Computed values

| crystal | space group | functional | result | experiment |
|---|---|---|---|---|
| zirconium titanium silicide ZrTiSi4 | Amm2 | r²SCAN | average interband ε₂ between 800 and 2500 nm 33 | - |
| ScRhZn4 intermetallic | F-43m | r²SCAN | energy spacing of the two uppermost valence bands 1.60 eV | - |
| magnesium tantalum niobium oxide MgTaNbO6 | P2_12_12 | r²SCAN + spin-orbit coupling | valence-band spin splitting 0.00 meV; energy separation of the spin-split conduction bands 0.00 meV | - |
| cesium cadmium tin fluoride Cs3Cd2SnF9 | P-3m1 | r²SCAN | 5p orbital population per Sn atom (occupied states) 0.7; Sn 5p-band center vs. VBM (occupied states) -5.10 eV; 2p orbital population per F atom (occupied states) 5.8; F 2p-band center vs. VBM (occupied states) -3.86 eV | - |
| YSc5Al6 intermetallic | Immm | r²SCAN | average interband ε₂ between 800 and 2500 nm 21 | - |
| barium ruthenium oxide Ba4Ru3O10 | Cmce | r²SCAN | ∂Eg/∂p -1.4 meV/GPa; calculated change in band gap per unit volumetric strain 0.15 eV; calculated change in the smallest direct energy gap per unit volumetric strain 0.19 eV; volume scaling exponent of the magnetic moment 0.79; bulk modulus of elasticity 108 GPa | bulk modulus 113.3 GPa (X-ray diffraction to 5.4 GPa) |
| Be2(BO3)I | R-3c | r²SCAN shifted to the HSE06 gap + spin-orbit coupling | direct-transition absorption onset at α = 1 × 10⁴ cm⁻¹ 4.78 eV; calculated absorption onset relative to the band gap 0.16 eV; direct-transition absorption onset at α = 10 × 10⁴ cm⁻¹ 5.58 eV; α_dir(589 nm) 0.00 per μm; ideal solar cell efficiency for a 0.5 μm thick absorber with direct absorption only 0.0 % | - |
| L21 Ru2CrSn | - | HSE06 | calculated E_gap 0.20 eV | - |